Computed values

According to PET-OMat-S (machine-learned potential), UPdAs₂ (P4/nmm) has a volume of 19.0 Å³/atom.
According to GGA-PBEsol, Ag2AuCu5 (Immm) has a volume of 13.4 Å³/atom.
At the r²SCAN level, ZnAl₂B₆ (P6₃/mmc) shows a volume of 8.6 Å³/atom.
Measurements on unstrained NbAu2 (P6/mmm) find a volume of 16.69 Å³/atom (diffraction). According to PET-OMAD-S (machine-learned potential), NbAu2 (P6/mmm) (+2% biaxial strain in the (0001) plane) has a volume of 17.3 Å³/atom.
In the lab, GaP (F-43m) at ambient pressure shows a volume of 20.24 Å³/atom (diffraction). At the SCAN+rVV10 level, 2H-GaP (under 6 GPa) shows a volume of 18.9 Å³/atom.
According to GGA-PBEsol, TiHfN₂ (R3̄m) (under 2 GPa) has a volume of 10.4 Å³/atom.
Experiment gives unstrained Cr2B3 (Cmcm) a volume of 8.10 Å³/atom (diffraction). According to BEEF-vdW, Cr2B3 (Cmcm) (-1% uniaxial strain along [010]) has a volume of 7.8 Å³/atom.
According to PET-OMat-S (machine-learned potential), Pt₃Ag₂Cu₂ (C2/m) has a volume of 15.2 Å³/atom.
At the r²SCAN level, Cu₃GeO₄ (I4̄2m) shows a volume of 11.7 Å³/atom.
At the r²SCAN level, Nb2Ir3Co3 (P-6m2) shows a volume of 13.8 Å³/atom.
At the r²SCAN level, Sc₅In₄Tl (P4/mmm) shows a volume of 22.5 Å³/atom.
At the SevenNet-0 (machine-learned potential) level, MgMnRu₂ (R3̄m) shows a volume of 14.0 Å³/atom.
At the r²SCAN level, SrMgSb (I4/mmm) shows a volume of 29.7 Å³/atom.
At the r2SCAN+D3(BJ) level, Mg₂AgBr₅ (Cmcm) shows a volume of 26.8 Å³/atom.
According to GGA-PBEsol, Nb8Ru (I4/mmm) (+1% uniaxial strain along [100]) has a volume of 17.0 Å³/atom.
At the PET-OMat-S (machine-learned potential) level, Ag₂BiAlSe₄ (C2/m) shows a volume of 22.8 Å³/atom.
At the MACE-MPA-0 (machine-learned potential) level, MgCd₄O₅ (I4/m) (ε_[100] = -2%, uniaxial) shows a volume of 12.8 Å³/atom.
According to GGA-PBEsol, Hf3Nb (Cmcm) has a volume of 20.5 Å³/atom.
Experimentally, C2H6Zn (P21/c) has a volume of 10.61 Å³/atom (150 K, diffraction). According to SevenNet-l3i5+D3(BJ) (machine-learned potential), C₂H₆Zn (P2₁/c) (remark: doubtful: it relaxed to a cell whose proportions differ from the given one's by over 8%) has a volume of 9.8 Å³/atom.
According to r²SCAN, B3Al5As3Sb5 (R3m) has a volume of 22.9 Å³/atom.
According to r2SCAN+D3(BJ), VW4S9Te (R3m) has a volume of 18.4 Å³/atom.
In experiments on C10H18Br2N4S2Sn (P-1) at ambient pressure, the volume is 11.75 Å³/atom (293 K, diffraction). At the rVV10 level, C₁₀H₁₈Br₂N₄S₂Sn (P1̄) (under 0.5 GPa) shows a volume of 10.8 Å³/atom.
In the lab, C7H12Cl6N6O6 (C2) at ambient pressure shows a volume of 12.30 Å³/atom (295 K, diffraction). At the rVV10 level, C₇H₁₂Cl₆N₆O₆ (C2) (under 1 GPa) shows a volume of 11.2 Å³/atom.
At the DFT-LDA level, Ba₄NiP (P2/m) shows a volume of 39.5 Å³/atom.